Compound & Space group & System & Method & Remark & Result & experiment \\
\hline
Zn4SnGeO8 & #216 & - & PET-MAD-S 1.6 (machine-learned potential) & - & polycrystalline longitudinal sound velocity 6.297 km s⁻¹; v_t (polycrystal) 3.029 km s⁻¹; Debye temperature Θ_D from the average sound velocity 457.0 K & - \\
Ru2PdPtO8 & #71 & - & optB86b-vdW & doubtful: it includes the strain energy of another functional's geometry & mixing enthalpy with respect to Cmmm RuPdO4 and Cmmm RuPtO4 -2.747 meV per atom & - \\
rock-salt SrS & Fm-3m & - & DFT (r2SCAN) & - & average electronic part of the relative permittivity 4.270; long-wavelength index of refraction (isotropic average) 2.067; Δn (n_e − n_o) 0.000 & electronic permittivity = 4.36 (rock-salt), refractive index = 2.107 (at 589 nm, tabulated sodium D-line value) \\
ZrZnAl2 & #123 & - & DFT (PBEsol) & - & average volume per atom 16.4 Å³ per atom & - \\
RuPSe & P21/c & +1.5% biaxial strain in the (001) plane & DFT (PBEsol) & - & E(ε) − E(0) 8.925 meV per atom; average of the two in-plane principal stresses (tension taken as positive) 5.782 GPa & - \\
CaAs2 & P21/m & - & DFT (r2SCAN) & - & formation energy -0.87 eV atom⁻¹ & - \\
In6AlAsSb6 & #44 & - & PET-MAD-S 1.6 (machine-learned potential) & - & formation energy -0.25 eV atom⁻¹ & - \\
C49 hafnium digermanide & - & [001] axis strained uniaxially by -1% & DFT (PBEsol) & without LO-TO splitting & highest phonon wavenumber at q = 0 (without LO–TO splitting) 245 cm⁻¹ & - \\
Fe2In3 & #164 & - & DFT (PBEsol) & - & wavenumber of the lowest-lying optical phonon at the Brillouin zone centre (negative if imaginary) 82.97 cm⁻¹ & - \\
Ta2PtPd & #65 & - & BEEF-vdW & - & wavenumber of the lowest-lying optical phonon at the Brillouin zone centre (negative if imaginary) 58.90 cm⁻¹ & - \\
Ba2CuSi & #160 & - & DFT (r2SCAN) & - & formation energy -0.32 eV atom⁻¹ & - \\
Cu3Ag3Al2 & #189 & - & LAK & - & mean density of states in a window of roughly ±0.2 eV centred on E_F 0.216 states/eV per atom & - \\